| Crystal | Space group | Method | Remark | Result | experiment |
|---|---|---|---|---|---|
| Cu2Sb3 | R-3c | r2SCAN | - | mean Bader charge (Cu) -0.08 e; mean Bader charge (Sb) 0.05 e | - |
| CaY2As2 | P4/mbm, tetragonal | r2SCAN | - | interband ε2 (3 eV) 7.7; interband ε2 (5 eV) 9.3 | - |
| CaIrZn11 | C2/m, monoclinic | r2SCAN | - | reflectance (450 nm) 59 %; reflectance (550 nm) 63 %; reflectance (633 nm) 67 %; reflectance (650 nm) 69 % | - |
| Na3Mn2SbO6 | C2/m | r2SCAN+U | - | mean Bader charge (Na) 0.87 e; mean Bader charge (Mn) 1.49 e; mean Bader charge (Sb) 2.95 e; mean Bader charge (O) -1.42 e | - |
| LaPd2SnP | P4/nmm, tetragonal | r2SCAN | - | unscreened plasma energy of free electrons 3.94 eV; least unscreened plasma energy over polarisations 3.43 eV; lowest plasmon 13.69 eV; sunlight absorbed by an opaque piece 48 %; daylight through a 10 nm film 31 %; width of hyperbolic range 0.00 eV | - |
| C4H18Cl4CoN8O4 | P2_1/c, monoclinic | r2SCAN+rVV10 | - | mean Bader basin volume (Co) 10.1 Å³; mean Bader basin volume (C) 4.1 Å³; mean Bader basin volume (O) 16.2 Å³; mean Bader basin volume (N) 15.5 Å³; mean Bader basin volume (H) 2.5 Å³; mean Bader basin volume (Cl) 30.9 Å³ | - |
| K3Na4Hg4 | Immm | r2SCAN | - | states at the Fermi level 0.37 per eV per atom | - |
| MnSO4 | P-1, triclinic | r2SCAN+U | - | energy above hull 85 meV/atom; density 3.17 g/cm³ | MnSO4 (α, Cmcm): density 3.46 g/cm³ (X-ray density, from lattice constants) |
| Sr2Ni4GaGe3 | P-4m2, tetragonal | r2SCAN | metallic, and in good metals electrons carry most of the heat | bulk over shear modulus 2.32; longitudinal sound speed 4.69 km/s; transverse sound speed 2.45 km/s; mean sound speed 2.75 km/s; Debye temperature 316 K; minimum lattice thermal conductivity 0.80 W/(m K) | - |
| LaPd15Bi4 | P4/mmm, tetragonal | r2SCAN | - | states at Fermi level with spin-orbit coupling 0.57 per eV per atom | - |
| CaLaRh | P3m1, trigonal | r2SCAN+rVV10 | - | electrons per atom (filled shells, La 5d) 2.2; band centre from the Fermi level (filled shells, La 5d) -2.01 eV; electrons per atom (filled shells, La 4f) 0.2; band centre from the Fermi level (filled shells, La 4f) -2.33 eV; electrons per atom (filled shells, Rh 4d) 8.6; band centre from the Fermi level (filled shells, Rh 4d) -2.53 eV | - |
| Cs2SbF8 | C2/m, monoclinic | r2SCAN | - | electron density of states mass 20 m_e; effective density of conduction states at 300 K 2.2e+21 per cm³; distance to the next conduction band of its spin 2.42 eV; distance to the conduction bottom of the other spin 2.42 eV; hole density of states mass 21 m_e; effective density of valence states at 300 K 2.5e+21 per cm³ | - |
| EuCuTeF | P4/nmm, tetragonal | r2SCAN shifted to the HSE06 gap | - | refractive index at long wavelengths 2.56; electronic permittivity 6.54; refractive index at 589 nm 2.80; birefringence at long wavelengths 0.112; birefringence at 589 nm 0.143; onset of direct absorption at 1 per μm 2.46 eV | - |
| VCuZn | Cmme, orthorhombic | r2SCAN | - | shear modulus 43.3 GPa; Young's modulus 118 GPa; Poisson ratio 0.36; density 7.78 g/cm³; hydrostatic bulk modulus 144 GPa; universal anisotropy index 3.1 | - |
| C12H12CuN2O8 | P-1 | r2SCAN+rVV10 | - | volume 9 Å³ per atom | volume 9.74 Å³/atom (296 K, diffraction) |
| Cs2AgGaF6 | Fm-3m, cubic | HSE06 | - | calculated band gap 4.9 eV | - |
| SrCa3Mn3TiO12 | Amm2, orthorhombic | r2SCAN+U | - | nearest neighbours (Mn–O) 1.84 Å; nearest neighbours (Ti–O) 1.89 Å; nearest neighbours (Ca–O) 2.57 Å; nearest neighbours (Sr–O) 2.70 Å | - |
| RhSbTe | Pca21 | r2SCAN | - | electron mass (along a) 0.73 m_e; electron mass (along c) 1.1 m_e; electron mass (along b) 1.4 m_e | - |
| C8H8N2 | P2_12_12_1, orthorhombic | r2SCAN+rVV10 | - | formation energy 0.0 eV per atom | - |
| NaZnAsS3 | P2_1/m, monoclinic | HSE06 | - | calculated band gap 2.0 eV | - |
| Ba3MnS5 | I4/mcm, tetragonal | r2SCAN+rVV10 | - | electron density of states mass 4.8 m_e; effective density of conduction states at 300 K 2.6e+20 per cm³; distance to the next conduction band of its spin 0.00 eV; hole mass 2.0 m_e; hole density of states mass 3.4 m_e; effective density of valence states at 300 K 1.6e+20 per cm³ | - |
| Sn2Mo15S19 | P6_3/m, hexagonal | r2SCAN | - | magnetic moment 0.0 μB per atom | - |
| Cu2MgGeTe4 | I-42m, tetragonal | r2SCAN+rVV10 | - | shear modulus 21.4 GPa; Young's modulus 56.5 GPa; Poisson ratio 0.32; density 5.44 g/cm³; hydrostatic bulk modulus 52.6 GPa; universal anisotropy index 0.80 | - |
| NiTaO4 | I4_1md, tetragonal | r2SCAN+U | - | other spins edge below the valence band top 0.05 eV; other spins edge above the conduction band bottom 1.89 eV | - |
| Sr3LaBi3 | P2_13, cubic | r2SCAN + spin-orbit coupling | - | valence spin splitting 0.00 meV; conduction spin splitting 0.00 meV | - |
| RbKSrCl4 | I4mm, tetragonal | r2SCAN+rVV10 | - | electron effective mass 0.48 electron masses | - |
| CaGeF6 | R-3 | r2SCAN | - | gap slope with pressure -4.4 meV/GPa; calculated gap slope with log volume 0.04 eV; calculated least direct gap slope with log volume -1.26 eV; hydrostatic bulk modulus 8.8 GPa | - |
| Ta13Mo3 | Amm2, orthorhombic | r2SCAN | - | interband ε2 (3 eV) 18; interband ε2 (5 eV) 17 | - |
| Na2LiAlP2 | Cmce, orthorhombic | r2SCAN | - | mean Bader basin volume (Na) 10.0 Å³; mean Bader basin volume (Li) 3.4 Å³; mean Bader basin volume (Al) 6.5 Å³; mean Bader basin volume (P) 41.5 Å³ | - |
| Ba2ZnNbO6 | Fm-3m | r2SCAN | - | states at the Fermi level per eV per atom of its element (Ba 5d) 0.026; states at the Fermi level per eV per atom of its element (Zn 3d) 0.22; states at the Fermi level per eV per atom of its element (Nb 4d) 0.023; states at the Fermi level per eV per atom of its element (O 2p) 0.73 | - |
| AuBr2 | P-1, triclinic | r2SCAN+rVV10 | - | electrons per atom (filled shells, Au 5d) 9.4; band centre from the valence band top (filled shells, Au 5d) -3.30 eV; electrons per atom (filled shells, Br 4p) 5.3; band centre from the valence band top (filled shells, Br 4p) -2.47 eV | - |
| MnV3Sb2(PO4)6 | P1, triclinic | r2SCAN+U | - | mean Bader basin volume (Mn) 10.2 Å³; mean Bader basin volume (V) 7.6 Å³; mean Bader basin volume (Sb) 20.7 Å³; mean Bader basin volume (P) 2.9 Å³; mean Bader basin volume (O) 15.8 Å³ | - |